Computed values

We ran PBEsol on high tridymite (silicon(IV) oxide) (uniaxial [1-100] strain of -1%) and found that its lattice parameter a is 5.221 Å, its lattice parameter c is 8.592 Å, its volumetric mass density is 1.953 g/cm^3, its nearest-neighbor distance averaged over all atoms is 1.606 Å, its shortest Si nearest-neighbour distance is 1.604 Å and its longest Si bond length in the first coordination shell is 1.608 Å. In the lab, unstrained SiO2 (high tridymite, P63/mmc) shows a = 5.03, c = 8.22 Å (above 200 C) and a density of 2.2 g/cm³ (given as specific gravity).

When Ge₄NiPtRu₂ in Pm (uniaxial [100] strain of +2%) is calculated with PBEsol, the lattice parameter a is 5.847 Å, the b is 3.169 Å, the lattice parameter c is 12.66 Å, the volumetric mass density is 10.57 g/cm^3, the nearest-neighbor distance averaged over all atoms is 2.436 Å and the shortest Pt nearest-neighbour distance is 2.477 Å.

When PdPtSi₂ in Pmc2₁ (biaxial ε∥ = -1%, (001) plane) is calculated with PBE, the lattice parameter a is 3.523 Å, the b is 6.038 Å, the lattice parameter c is 5.687 Å, the volumetric mass density is 9.820 g/cm^3, the nearest-neighbor distance averaged over all atoms is 2.449 Å and the shortest Pt nearest-neighbour distance is 2.435 Å.

When Cs3Bi7Se12 in Cm (-1% uniaxial strain along [100]) is calculated with PBEsol, the lattice parameter a is 26.94 Å, the b is 4.192 Å, the lattice parameter c is 13.19 Å, the volumetric mass density is 6.552 g/cm^3, the nearest-neighbor distance averaged over all atoms is 2.940 Å and the shortest Se nearest-neighbour distance is 2.787 Å. Experiment gives Cs3Bi7Se12 (Cm) a = 27.733, b = 4.177, c = 13.286 Å (293 K, X-ray diffraction, on the paper's own axes).

We ran PBE on AlGa₅N₆ in P3m1 and found that its lattice parameter a is 3.203 Å, its lattice parameter c is 15.63 Å, its volumetric mass density is 5.496 g/cm^3, its nearest-neighbor distance averaged over all atoms is 1.950 Å, its shortest N nearest-neighbour distance is 1.906 Å and its longest N bond length in the first coordination shell is 1.982 Å.

We ran PBE on Mo₂TaW in P2/m and found that its lattice parameter a is 2.785 Å, its b is 4.502 Å, its lattice parameter c is 5.315 Å, its volumetric mass density is 14.08 g/cm^3, its nearest-neighbor distance averaged over all atoms is 2.759 Å and its lattice angle β of the conventional cell is 99.91 deg.

When PdSSe in P2₁/c (uniaxial [001] strain of -1%) is calculated with rVV10, the lattice parameter a is 5.742 Å, the b is 5.833 Å, the lattice parameter c is 7.581 Å, the volumetric mass density is 5.690 g/cm^3, the nearest-neighbor distance averaged over all atoms is 2.324 Å and the shortest S nearest-neighbour distance is 2.137 Å.

When CdS₂Se₂Zn₃ in R3m (biaxial ε∥ = +2.4%, (11-20) plane) is calculated with r2SCAN, the lattice parameter a is 4.042 Å, the lattice parameter c is 40.23 Å, the volumetric mass density is 4.745 g/cm^3, the nearest-neighbor distance averaged over all atoms is 2.419 Å, the shortest S nearest-neighbour distance is 2.356 Å and the longest S bond length in the first coordination shell is 2.530 Å.